[GGA-PBEsol] Cd₈Hg₂Te₃SSe₆ in Pm, No. 6: formation energy per atom = -0.42 eV per atom
[r²SCAN] RhPt2CuNi4 in I4/mmm: formation energy per atom = -0.06 eV per atom
[PET-MAD-S 1.6 (machine-learned potential)] SrPtCuAs₂ in P4/nmm, No. 129, (100) slab, 8.7 Å thick film: surface formation energy = 0.74 J/m2
[HSE] LaRhGa in P6₃/mmc, No. 194: N(E) within ~0.2 eV of EF = 0.550 states/eV per atom
[PET-OMat-S (machine-learned potential)] CoRu₅Ni₆Cu₃ in P31m, No. 157: mean atomic volume = 12.1 Å^3/atom
[GGA-PBEsol] Pd₄AuCu in P4/mmm, No. 123: mean atomic volume = 14.4 Å^3/atom
[LDA] TiMo₃S₇Te in P3m1, No. 156, neutral Mo on the S site (MoS) (site 6 of 7), simulation box of 36 atoms (remark: doubtful: the smearing may have much effect on the result): spin polarization near the Fermi level = 14.71 %, total spin moment per cell = 1.816 μB, largest local magnetic moment (spin contribution) = 1.685 μB
[GGA-PBEsol] TaCo₂NiSi₅ in P3m1, No. 156: a-axis length = 3.807 Å, lattice parameter c = 9.590 Å, density ρ = 6.869 g/cm³, mean nearest-neighbour distance = 2.318 Å, min. internuclear distance = 2.290 Å
[r²SCAN] CrGe2 in Pnma, (001) surface, 8.2 Å film (remark: doubtful): workfunction = 3.91 eV
[r²SCAN] CsCl-type cobalt monosilicide, Co-site W (WCo), dopant: W, 3.7%: a-axis length = 2.776 Å, mean distance between the dopant and its 8 nearest neighbours = 2.472 Å, lattice volume change on a per-atom basis = 1.410 %
[revTPSS] Pb₄SnSSe₄ in C2/m, No. 12, (010) slab, 8.5 Å thick film (remark: doubtful: it includes the strain energy of another functional's geometry): surface formation energy = 0.32 J/m2
[SevenNet-l3i5 (machine-learned potential)] Y2RuNi3Ga4 in P-4m2, Al substituting for Ga (site 2 of 3), 1 in 16: ΔE_sub = -0.19 eV
[SevenNet-l3i5+D3(BJ) (machine-learned potential)] BaTeO4 in P21/c: mean atomic volume = 17.2 Å^3/atom [experimental value: volume 16.71 Å³/atom (295 K, diffraction)]
[HSEsol] BiInO3 in Pna21, (010) surface, 11.3 Å film: calculated Eg = 3.67 eV
[GGA-PBEsol] V₂NAs in P6₃/mmc, No. 194, (11-20) slab, 7.6 Å thick film: workfunction = 4.52 eV
[r²SCAN] BaPtIn₅ in P4/mmm, No. 123, neutral Pt on the In site (PtIn) (3-fold site), 28-atom supercell, referenced to the pure elements: formation energy = 0.48 eV
[optB88-vdW] Mg₂CrFeAl₂O₈ in Imm2, No. 44 (remark: not the ground state; doubtful: it includes the strain energy of another functional's geometry): mixing energy relative to MgFeAlO₄ and MgCrAlO₄ in the Imma structure = -1.026 meV/atom
[optB88-vdW] ZrRu₂Si₂ in I4/mmm, No. 139, neutral Ru monovacancy (VRu), simulation box of 25 atoms: N(E) within ~0.4 eV of EF = 0.472 states/eV per atom
[TM] KBaHgSb in F-43m, No. 216: CBM effective mass = 0.22 m₀
[GGA-PBEsol] SrSnTeO₆ in P312, No. 149, (11-20) slab, 10.7 Å thick film: conduction band minimum below the vacuum level = 5.15 eV
[GGA-PBEsol] Fr₄OCl₂, film, in (100) orientation,, ca. 14 Å thick, in the ordered crystal's own setting, outermost Fr sites occupied by Rb: mean nearest-neighbour distance = 2.982 Å, vertical distance between the top and bottom atoms = 11.61 Å, separation between a replacement atom and the closest atom in the rest of the thin film = 2.912 Å
[GGA-PBEsol] Rh₂NiIn₃ in P-3m1, No. 164, (10-10) slab, 7.8 Å thick film: surface formation energy = 1.36 J/m2
[r²SCAN] HfZrBi in I4mm, No. 107, (110) slab, 13.2 Å thick film: workfunction = 3.80 eV
[GGA-PBEsol] SrAg₂GaGe in I4mm, No. 107: single-crystal elastic constant C33 = 111.7 GPa, single-crystal elastic constant C44 = 35.19 GPa, Poisson's ratio from the Hill-averaged bulk and shear moduli = 0.307, longitudinal wave velocity of the polycrystalline aggregate = 3.964 km/s, shear sound speed (polycrystalline) = 2.090 km/s, Debye temperature from elastic wave velocities = 252.4 K